Simulation summary

| crystal | space group | theory | remark | result | experimental value |
|---|---|---|---|---|---|
| pyrite-type SiP$_{2}$ | Pa$\bar{3}$ | vdW-DF-cx | - | lattice constant a 5.715 Å | a = 5.705 Å (pyrite) |
| α-Ta2C | P-3m1 | revPBE | - | lattice constant a 3.132 Å; lattice constant c 4.978 Å | a = 3.091 Å (α, hexagonal) |
| hcp Tb | P6$_{3}$/mmc | HSE06 | - | lattice constant a 3.652 Å; lattice constant c 5.833 Å | a = 3.606, c = 5.697 Å (α, close-packed hexagonal, 297 K) |
| Li3N | P6/mmm | revPBE | - | lattice constant a 3.678 Å; lattice constant c 3.904 Å | a = 3.648, c = 3.875 Å (293 K, powder X-ray diffraction) |
| CuBaB$_{2}$O$_{5}$ | C2 | BLYP | - | lattice constant a 6.553 Å; lattice constant b 9.348 Å; lattice constant c 4.211 Å; cell angle β 96.70 degrees | a = 6.485, b = 9.165, c = 3.971 Å (on the paper's own axes) |
| yellow-phase SnCsI$_{3}$ | - | BLYP | - | lattice constant a 11.655 Å; lattice constant b 4.961 Å; lattice constant c 18.331 Å | a = 10.35, b = 4.763, c = 17.684 Å (300 K, X-ray diffraction, on the paper's own axes) |
| MnBi$_{2}$Te$_{4}$ | R$\bar{3}$m | B3LYP | it relaxed far from the starting structure | lattice constant a 4.427 Å; lattice constant c 54.982 Å | a = 4.331, c = 40.915 Å (powder X-ray diffraction refinement) |
| B19 TiPd | Pmma | GGA-PBEsol | - | lattice constant a 4.529 Å; lattice constant b 2.755 Å; lattice constant c 4.838 Å | a = 4.56 Å (powder, X-ray diffraction, on the paper's own axes) |
| tetragonal FeTe | P4/nmm | MS2 | - | lattice constant a 3.561 Å; lattice constant c 7.110 Å | a = 3.821, c = 6.285 Å (300 K, powder XRD) |
| Au$_{2}$Tm | I4/mmm | PBE0 | - | lattice constant a 3.671 Å; lattice constant c 8.945 Å | a = 3.644, c = 8.896 Å (diffraction) |
| PbTlI$_{3}$ | Cmcm | AM05 | - | lattice constant a 4.618 Å; lattice constant b 15.224 Å; lattice constant c 11.802 Å | a = 4.625, b = 14.885, c = 11.857 Å (diffraction, on the paper's own axes) |
| C16 Al$_{2}$Cu | - | r2SCAN0 | - | lattice constant a 6.038 Å; lattice constant c 4.732 Å | a = 6.066, c = 4.874 Å (θ (tetragonal)) |
| Zr$_{5}$Ge$_{3}$ | P6$_{3}$/mcm | r2SCAN-L | - | lattice constant a 8.085 Å; lattice constant c 5.619 Å | a = 7.99 Å |
| Ba5In4Te4S7 | Imm2 | r²SCAN | - | lattice constant a 4.410 Å; lattice constant b 39.483 Å; lattice constant c 7.431 Å | a = 4.376, b = 39.11, c = 7.345 Å (293 K, diffraction, on the paper's own axes) |
| MnP-type PdGe | Pnma | GGA-PBEsol | - | lattice constant a 5.734 Å; lattice constant b 3.556 Å; lattice constant c 6.208 Å | a = 5.782, b = 3.481, c = 6.259 Å (diffraction, on the paper's own axes) |
| SnGaKSe$_{4}$ | I222 | GGA-PBEsol | - | lattice constant a 6.410 Å; lattice constant b 8.157 Å; lattice constant c 8.147 Å | - |
| sillenite-type Bi$_{12}$GeO$_{20}$ | - | AM05 | - | lattice constant a 10.181 Å | a = 10.146 Å (cubic, 298 K) |
| rock salt AgF | - | vdW-DF-cx | - | lattice constant a 4.913 Å | a = 4.93 Å (NaCl type) |
| Sn$_{2}$Rh | I4/mcm | r2SCAN0 | - | lattice constant a 6.408 Å; lattice constant c 5.583 Å | a = 6.4, c = 5.64 Å (C16, above 500 C form) |
| Cu2MnIn | Fm-3m | r2SCAN+D4 | - | lattice constant a 6.145 Å | a = 6.187 Å (diffraction) |
| Sn$_{3}$CdCs$_{2}$Se$_{8}$ | P2$_{1}$2$_{1}$2$_{1}$ | revPBE | it relaxed far from the starting structure | lattice constant a 8.328 Å; lattice constant b 15.025 Å; lattice constant c 19.381 Å | a = 7.934, b = 12.734, c = 18.539 Å (293 K, diffraction, on the paper's own axes) |
| A-type Pr$_{2}$O$_{3}$ | P$\bar{3}$m1 | rVV10 | - | lattice constant a 3.917 Å; lattice constant c 6.158 Å | a = 3.851, c = 5.996 Å (hexagonal La2O3 type) |
| HgCdSBr | Cmmm | PBE+D3 | - | lattice constant a 9.535 Å; lattice constant b 16.528 Å; lattice constant c 5.479 Å | - |
| rutile ZnF2 | P42/mnm | HSE06 | - | lattice constant a 4.748 Å; lattice constant c 3.144 Å | a = 4.72, c = 3.14 Å (rutile) |
| perovskite KCoF3 | Pm-3m | BEEF-vdW | - | lattice constant a 4.167 Å | a = 4.069 Å (perovskite, 298 K, cubic or pseudocubic cell) |
| strontianite (SrCO$_{3}$) | - | BLYP | - | lattice constant a 6.252 Å; lattice constant b 5.200 Å; lattice constant c 8.564 Å | a = 6.02, b = 5.093, c = 8.376 Å (diffraction, on the paper's own axes) |
| Ni3S4 | Fd-3m | HSE06+D3 | D3 may have made this false | lattice constant a 9.531 Å | a = 9.48 Å |
| pyrochlore Ti$_{2}$Y$_{2}$O$_{7}$ | - | LAK | - | lattice constant a 10.174 Å | a = 10.095 Å (pyrochlore, X-ray diffraction) |
| TaCl$_{5}$ | C2/m | HSE06+D3 | - | lattice constant a 18.230 Å; lattice constant b 17.749 Å; lattice constant c 5.808 Å; cell angle β 90.58 degrees | - |
| PdK$_{2}$Se$_{10}$ | Pbam | vdW-DF-cx | - | lattice constant a 8.192 Å; lattice constant b 16.273 Å; lattice constant c 10.985 Å | - |
| CuBaTeF | P4/nmm | BEEF-vdW | - | lattice constant a 4.489 Å; lattice constant c 9.587 Å | a = 4.43, c = 9.371 Å (cell quoted from ICSD entry 245624) |
| DyNiSb | F-43m | HSEsol | - | lattice constant a 6.239 Å | a = 6.298 Å (powder) |